First-principles data

We ran r²SCAN+D3(BJ) on TaWV₂S₈ [Pmm2, #25] (non-spin-polarized) and found that its unit-cell parameter a is 3.206 angstrom, its lattice parameter b is 12.09 angstrom, its c is 5.567 angstrom, its density ρ is 5.565 g/cm3 and its nearest-neighbor distance averaged over all atoms is 2.371 angstrom.

We ran GGA-PBEsol on Sc₆FeAg₂ [Amm2, #38] (+0.8% (010) biaxial strain) and found that its unit-cell parameter a is 3.522 angstrom, its lattice parameter b is 13.71 angstrom, its c is 7.529 angstrom, its density ρ is 4.946 g/cm3, its nearest-neighbor distance averaged over all atoms is 2.721 angstrom and its minimum first-shell distance around Fe is 2.526 angstrom.

We ran HSE06+D3 on ZrICl [C2/m, #12] and found that its unit-cell parameter a is 15.16 angstrom, its lattice parameter b is 3.548 angstrom, its c is 6.384 angstrom, its density ρ is 5.125 g/cm3 and its nearest-neighbor distance averaged over all atoms is 2.739 angstrom.

We ran r²SCAN on B19 TiPt [Pmma, #51] (-2% (100) biaxial strain) and found that its unit-cell parameter a is 4.685 angstrom, its lattice parameter b is 2.708 angstrom, its c is 4.759 angstrom, its density ρ is 13.36 g/cm3, its nearest-neighbor distance averaged over all atoms is 2.707 angstrom and its minimum first-shell distance around Pt is 2.707 angstrom. Experiment gives TiPt (Pmma) a = 4.59 Å (powder, X-ray diffraction, on the paper's own axes).

When Al6Si5 [R-3c] (-1% uniaxial strain along [0001]) is calculated with HSE, the unit-cell parameter a is 11.29 angstrom, the c is 11.35 angstrom, the density ρ is 2.402 g/cm3, the nearest-neighbor distance averaged over all atoms is 2.450 angstrom, the minimum first-shell distance around Si is 2.362 angstrom and the d_max from Si to its first coordination shell is 2.589 angstrom.

We ran r²SCAN on IrAl₈ [I4/mmm, #139] and found that its unit-cell parameter a is 8.360 angstrom, its c is 3.919 angstrom, its density ρ is 4.947 g/cm3, its nearest-neighbor distance averaged over all atoms is 2.708 angstrom, its minimum first-shell distance around Al is 2.685 angstrom and its d_max from Al to its first coordination shell is 2.909 angstrom.

When Ge2SiC [R3m] is calculated with r²SCAN, the unit-cell parameter a is 3.550 angstrom, the c is 35.54 angstrom, the density ρ is 4.760 g/cm3 and the nearest-neighbor distance averaged over all atoms is 2.098 angstrom.

We ran r²SCAN on Cd₄HgO₅ [C2/m, #12] (+2.4% (001) biaxial strain) and found that its unit-cell parameter a is 11.43 angstrom, its lattice parameter b is 3.443 angstrom, its c is 8.173 angstrom, its density ρ is 8.828 g/cm3, its nearest-neighbor distance averaged over all atoms is 2.321 angstrom and its minimum first-shell distance around Hg is 2.337 angstrom.

We ran HSE on Ga₄B₃As₇ [R3, #146] and found that its unit-cell parameter a is 9.871 angstrom, its c is 9.148 angstrom, its density ρ is 5.394 g/cm3 and its nearest-neighbor distance averaged over all atoms is 2.187 angstrom.

We ran r²SCAN on LiO₂ [Pnnm, #58] and found that its unit-cell parameter a is 4.073 angstrom, its lattice parameter b is 4.833 angstrom, its c is 2.572 angstrom, its density ρ is 2.554 g/cm3, its nearest-neighbor distance averaged over all atoms is 1.558 angstrom and its shortest distance between lithium and a neighbouring atom is 2.034 angstrom. As measured, it has a = 3.992, b = 4.877, c = 2.961 Å (diffraction, on the paper's own axes).

When Sc₂HfZr₂Co₂ [P1, #1] (ε_[100] = +1%, uniaxial) is calculated with r²SCAN, the unit-cell parameter a is 5.838 angstrom, the lattice parameter b is 6.596 angstrom, the c is 7.887 angstrom, the density ρ is 6.931 g/cm3, the nearest-neighbor distance averaged over all atoms is 2.582 angstrom and the minimum first-shell distance around Zr is 2.519 angstrom.

We ran HSE on Li₂ThBi₂ [P-3m1, #164] (at 2 gigapascals) and found that its unit-cell parameter a is 4.567 angstrom, its c is 7.454 angstrom, its density ρ is 8.189 g/cm3, its nearest-neighbor distance averaged over all atoms is 2.883 angstrom, its minimum first-shell distance around Li is 2.800 angstrom and its d_max from Li to its first coordination shell is 3.248 angstrom.

When Co5CuGa4 [P4/mmm] is calculated with GGA-PBEsol, the unit-cell parameter a is 2.855 angstrom, the c is 14.07 angstrom, the density ρ is 9.223 g/cm3 and the nearest-neighbor distance averaged over all atoms is 2.446 angstrom.

We ran GGA-PBEsol on FePtNi14 [Amm2] and found that its unit-cell parameter a is 8.093 angstrom, its lattice parameter b is 4.972 angstrom, its c is 8.591 angstrom, its density ρ is 10.30 g/cm3, its nearest-neighbor distance averaged over all atoms is 2.453 angstrom and its minimum first-shell distance around Fe is 2.474 angstrom.

When antifluorite Mg₂C (ε_[111] = -1%, uniaxial) is calculated with HSE, the unit-cell parameter a is 5.403 angstrom, the density ρ is 2.554 g/cm3, the nearest-neighbor distance averaged over all atoms is 2.319 angstrom, the minimum first-shell distance around C is 2.319 angstrom, the d_max from C to its first coordination shell is 2.346 angstrom and the average lateral strain is 0.245 %. When unstrained Mg2C (cubic, Fm-3m) is measured, the density is 2.503 g/cm³.

When Ti₂SnSe₆ [P-31m, #162] (at 0.5 gigapascals) is calculated with r²SCAN+D3(BJ), the unit-cell parameter a is 6.343 angstrom, the c is 5.972 angstrom, the density ρ is 5.493 g/cm3, the nearest-neighbor distance averaged over all atoms is 2.582 angstrom, the minimum first-shell distance around Se is 2.568 angstrom and the d_max from Se to its first coordination shell is 2.690 angstrom.

When Y2WMoGe2C [Cm] is calculated with r²SCAN, the unit-cell parameter a is 11.07 angstrom, the lattice parameter b is 3.857 angstrom, the c is 7.162 angstrom, the density ρ is 8.054 g/cm3, the nearest-neighbor distance averaged over all atoms is 2.343 angstrom and the cell angle beta (conventional cell) is 124.0 °.

We ran r²SCAN+rVV10 on CrF₆ [R-3, #148] (remark: doubtful: two programs disagree under rev-vdW-DF2) and found that its unit-cell parameter a is 4.692 angstrom and its c is 12.88 angstrom.

We ran r²SCAN+D3(BJ) on Sn4SSe6Te [P3m1] (+4.5% uniaxial strain along [11-20]) and found that its unit-cell parameter a is 3.841 angstrom, its c is 24.69 angstrom, its density ρ is 5.679 g/cm3, its nearest-neighbor distance averaged over all atoms is 2.688 angstrom, its minimum first-shell distance around S is 2.580 angstrom and its d_max from S to its first coordination shell is 2.680 angstrom.

When BaSr₄Ca₄ [I4/mmm, #139] is calculated with GGA-PBEsol, the unit-cell parameter a is 12.18 angstrom, the c is 5.746 angstrom, the density ρ is 2.525 g/cm3 and the nearest-neighbor distance averaged over all atoms is 4.015 angstrom.

When Sc3S [Cmcm] (+3% uniaxial strain along [010]) is calculated with r²SCAN, the unit-cell parameter a is 3.509 angstrom, the lattice parameter b is 11.29 angstrom, the c is 8.255 angstrom, the density ρ is 3.392 g/cm3, the nearest-neighbor distance averaged over all atoms is 2.677 angstrom and the minimum first-shell distance around Sc is 2.671 angstrom.

When NiGe4 [P3121] (+2% biaxial strain in the (0001) plane) is calculated with r²SCAN, the unit-cell parameter a is 6.221 angstrom, the c is 7.651 angstrom, the density ρ is 6.783 g/cm3, the nearest-neighbor distance averaged over all atoms is 2.502 angstrom, the minimum first-shell distance around Ge is 2.480 angstrom and the d_max from Ge to its first coordination shell is 3.018 angstrom.

We ran HSE on KSeO₄ [P-1, #2] and found that its unit-cell parameter a is 5.398 angstrom, its lattice parameter b is 6.262 angstrom, its c is 6.959 angstrom, its density ρ is 2.764 g/cm3, its nearest-neighbor distance averaged over all atoms is 1.769 angstrom and its minimum first-shell distance around O is 1.447 angstrom.

We ran GGA-PBEsol on U₄Ir₄TlIn [P4/m, #83] (+0.75% (001) biaxial strain) and found that its unit-cell parameter a is 7.709 angstrom, its c is 3.399 angstrom, its density ρ is 16.77 g/cm3, its nearest-neighbor distance averaged over all atoms is 2.808 angstrom, its minimum first-shell distance around In is 2.975 angstrom and its d_max from In to its first coordination shell is 3.399 angstrom.